DFT results

1. Mn3Sn [Pm-3n], on the lattice of V3Sn: HSE06 hybrid DFT elastic constant C44 57.04 GPa, largest spin moment on one atom 3.866 μB, Poisson's ratio (Hill average) 0.282, longitudinal speed of sound in a polycrystal 5.772 km/s, transverse speed of sound in a polycrystal 3.182 km/s, elastic Debye temperature 430.1 K; vs observed: unstrained Mn3Sn (hexagonal, AB-stacked breathing kagome, P63/mmc): ordered moment 3 μB (for Mn, neutron diffraction)
2. K2ZrF4Br2 [I4/mmm]: r2SCAN meta-GGA bulk modulus 19 GPa